formula  space group  system  theory  remark  result
Li2LaScCd2Sb4  P-3m1  -  PBEsol  -  bulk modulus B 51 GPa
YZrN₂  R3̄m  -  r²SCAN  -  root mean square Fermi velocity 8.91 10⁵ m/s; unscreened plasma frequency along a 5.93 eV; unscreened plasma frequency along b 5.93 eV; ħω_p,c 6.37 eV
MgAu₂O₃ (213̄0)  P6₃22  -  r²SCAN  -  surface formation energy 0.94 J m-2
HfTi₂C₃  P3̄m1  -  r²SCAN  -  resistivity ρ at 300 K 13.4 μΩ-cm
TaMoRe2  Fm-3m  -  r²SCAN, for the best-conducting or the mean polarisation  above a zero of ε1 at 0.79 eV that is too damped to count  lowest plasmon resonance energy (max-conductivity or avg. polarization) 15.84 eV
ZnSb₃O₈  Immm  pH: 7  a Pourbaix diagram (r²SCAN, with tabulated energies of ions and oxides)  -  ΔG_pbx (pH 7, 1.23 V) 0.13 eV/atom; dissolved plus gaseous atom fraction on an O- and H-free basis (pH = 7, E = 1.23 V) 25 %; volume of oxygen-bearing solid decomposition products relative to the original volume at 1.23 V and pH 7 0.7
MgBeSiS₄  I4̄  -  time-dependent r²SCAN  -  main EELS peak energy (TDDFT) 19.3 eV
MnPd₇  Fm3̄m  -  r²SCAN  -  atomic volume 14.9 Å³ per atom
Cs3NiO3  P-1  -  r²SCAN+U  -  atomic volume 24.2 Å³ per atom
Ti₅Cu₄B₈  Immm  -  r²SCAN  -  ρ 5.83 g/cm³; E_hull (compound itself excluded from the hull) 25 meV per atom; atomization energy per atom 6.00 eV/atom; N(E_F) 0.22 per eV per atom
SrWON₂  P3₁  -  rev-vdW-DF2  -  ρ 8.14 g/cm³; E_hull (compound itself excluded from the hull) -11 meV per atom
InSnBi  P63/mmc  (0001) surface  r²SCAN+rVV10  -  workfunction 4.15 eV